Task: estimate the r2SCAN result for MnP-type PdSi (space group Pnma).
Answer: bulk modulus 163 GPa

Task: estimate the r2SCAN result for CeCoC (space group P2₁/c, No. 14).
Answer: bulk modulus 105 GPa

Q: What does r2SCAN+rVV10 give for Li2IrTeSe5 (space group P21/c)?
A: The magnetic moment is 0.0 μB per atom.

Q: What does r2SCAN give for Pd2PtCuHg2 (space group P4mm)?
A: The density is 15.03 g/cm³, the energy above competing phases is 44 meV/atom, the cohesive energy is 3.28 eV/atom and the states at Fermi level is 0.25 per eV per atom.

Task: estimate the r2SCAN+U result for Al₂Ti₃O₅ (space group P-3, No. 147) (without spin polarization).
Answer: theoretical band gap 0.0 eV

Q: What does r2SCAN+rVV10 give for GaSnTaO₆ (space group P312, No. 149)?
A: The magnetic moment is 0.0 μB per atom.

Q: What does r2SCAN give for CaZnUO₅ (space group C2/c, No. 15)?
A: The volume is 15 Å³ per atom.

Task: estimate the r2SCAN result for Ti₄MnBi₂ (space group I4/mcm, No. 140).
Answer: magnetic moment 0.1 μB per atom

Measurements on InSb (F-43m) find a volume of 33.85 Å³/atom (diffraction).
Q: What does r2SCAN+rVV10 give for InSb (indium(III) antimonide) (space group Pmma, No. 51)?
A: The volume is 35 Å³ per atom.

Task: estimate the r2SCAN result for Cs₅AgS₂ (space group P2₁/c, No. 14).
Answer: bulk modulus 9 GPa

Task: estimate the r2SCAN+U result for Cr4Ti5Si3O20 (space group P1).
Answer: volume 11 Å³ per atom

Experiment gives Sc2S3 (Fddd) a cohesive energy of 5.71 eV per atom (heats of formation).
Task: estimate the diffusion Monte Carlo on cohesion (with LDA's fixed nodes) result for Sc₂S₃ (scandium sesquisulfide) (space group R-3c, No. 167).
Answer: cohesive energy by diffusion Monte Carlo 5.36 eV per atom

Task: estimate the r2SCAN+rVV10 result for KLiNb2O4 (space group P-3m1).
Answer: density 5.62 g/cm³, energy above competing phases 10 meV/atom and cohesive energy 5.93 eV/atom

Task: estimate the r2SCAN+U+rVV10 result for Fe3O3(PO4)·3H2O (space group P1).
Answer: volume 10 Å³ per atom

Q: What does r2SCAN give for RuNb₂O₅ (space group P-1, No. 2)?
A: The density is 5.45 g/cm³, the energy above competing phases is 67 meV/atom, the cohesive energy is 6.63 eV/atom and the states at Fermi level is 0.12 per eV per atom.

Q: What does r2SCAN give for GaSi₅ (space group Pmma, No. 51)?
A: The density is 2.93 g/cm³, the energy above competing phases is 41 meV/atom, the cohesive energy is 4.32 eV/atom and the states at Fermi level is 0.08 per eV per atom.

Task: estimate the r2SCAN result for CuSiO (space group C2, No. 5).
Answer: formation energy -1.4 eV per atom

Q: What does PBEsol+DMFT at 600 K with a fixed double counting give for YMnC (space group Pnma) (double counting: fixed, bands: pbesol, kelvin: 600)?
A: The magnetic ions' share of the states at the poorer edge of the gap by DMFT, taken as 0 if there is no gap or a wide band sets it is 0.00 %.

Q: What does r2SCAN give for YZn₂MoO₆ (space group Pca2₁, No. 29)?
A: The density is 5.63 g/cm³ and the cohesive energy is 5.32 eV/atom.

Task: estimate the r2SCAN result for Nb₂MnCoSi₂ (space group P-62m, No. 189).
Answer: magnetic moment 0.1 μB per atom

Q: What does r2SCAN+rVV10 give for CoMnSe₃ (space group Pmn2₁, No. 31)?
A: The magnetic moment is 0.5 μB per atom.

Task: estimate the r2SCAN result for WNiCu₂ (space group Pm, No. 6).
Answer: volume 12 Å³ per atom

Q: What does r2SCAN give for Ga₂NbO₅ (space group P-1, No. 2)?
A: The volume is 11 Å³ per atom.

In the lab, Ga2O (phase not stated) shows a density of 4.77 g/cm³.
Q: What does r2SCAN give for Ga₂O (gallium(I) oxide) (space group Pca2₁, No. 29)?
A: The density is 5.52 g/cm³, the energy above competing phases is 86 meV/atom, the cohesive energy is 3.93 eV/atom and the states at Fermi level is 0.10 per eV per atom.